orthorhombic YbRu₂Al₁₀ [Cmcm] by r2SCAN meta-GGA → bulk elastic modulus 119 GPa
monoclinic KFePO₄ [P2₁/c] by r2SCAN+U → closest P–O contact distance 1.51 angstrom, closest Fe–O contact distance 1.96 angstrom, closest K–O contact distance 2.66 angstrom
monoclinic Mg(HSO₄)₂·H₂O [P2₁/c] by HSE06 hybrid DFT → calculated E_g^dir 8.08 eV, bandgap calculated with spin–orbit coupling (SOC) 8.07 eV
monoclinic AuInS₂ [P2₁] by r2SCAN+rVV10 → m_h* (∥ b) 0.28 mₑ, hole effective mass along [100] 2.0 mₑ, effective hole mass along the ab-plane normal 11 mₑ
monoclinic zinc molybdate by HSE06 hybrid DFT → calculated E_g^dir 3.57 eV, bandgap calculated with spin–orbit coupling (SOC) 3.55 eV; vs experimental value: band gap 3.22 eV (wolframite), band gap 3.17 eV (powder, diffuse reflectance)
monoclinic WICl₃ [C2/m] by r2SCAN+U+rVV10 shifted to the HSE06 gap → n (λ = 589 nm, E at 58° to c) 2.00, RI at 589 nm (vibration direction 18° from a) 2.30, index of refraction at 589 nm for light polarized almost perpendicular to the ac-plane 2.47
orthorhombic LuCo₃P₂ [Pmmn] by r2SCAN meta-GGA → N(E_F) 0.44 per eV per atom
Na2VCl6 [P21/c] by r2SCAN+U shifted to the HSE06 gap → RI at 589 nm (vibration direction 11° from a) 2.00, n (λ = 589 nm, E at 21° to c) 2.07, index of refraction for b-polarized light (589 nm) 2.10
ScPO4·2H2O [P21/c] by r2SCAN shifted to the HSE06 gap → refractive index at 589 nm normal to the ab plane 1.58, index of refraction for b-polarized light (589 nm) 1.60, refractive index at 589 nm for light polarized along a 1.61; vs experimental value: refractive index 1.59 (kolbeckite, at 589 nm)
hexagonal LaNbSn₃ [P6₃/mmc] by r2SCAN meta-GGA → magnitude of the Nb quadrupole coupling constant 61.7 MHz, highest Nb NQR frequency 10.3 MHz, tin electric field gradient (V_zz) 9.45 ×10²¹ V/m², EFG asymmetry parameter η at the Sn site 0.20
LaFe9Al4 [I4/mcm] by r2SCAN meta-GGA → volume per atom 14.5 Å³ per atom
orthorhombic BaZnSiS₄ [Fdd2] by r2SCAN+rVV10 → elastic modulus c44 16.4 GPa, elastic modulus c55 30.2 GPa, elastic modulus c66 14.3 GPa
cubic Ba₂MgSbO₆ [Fm3̄m] by r2SCAN meta-GGA → volume per atom 13.8 Å³ per atom
Li6NiO4 [Pmmn] by r2SCAN+U → E_above_hull 38 meV/atom, D_calc 2.81 g/cm3
triclinic ordered AgTe₀.₂Se₀.₈ [P1̄] by r2SCAN meta-GGA → tellurium electric field gradient (V_zz) -52.5 ×10²¹ V/m², EFG asymmetry parameter η at the Te site 0.11
Sc3Zr3PdTe2 [P-62m] by r2SCAN meta-GGA → plasma frequency 2.88 eV, √⟨v_F²⟩ 2.66 ×10⁵ m/s, product of resistivity and mean free path 18.5 ×10⁻¹⁶ Ω m², minimum plasma frequency 1.14 eV, maximum Drude plasma frequency 4.73 eV, electrical resistivity times electron mean free path (ρ·λ) for transport along the best axis 7.23 ×10⁻¹⁶ Ω m²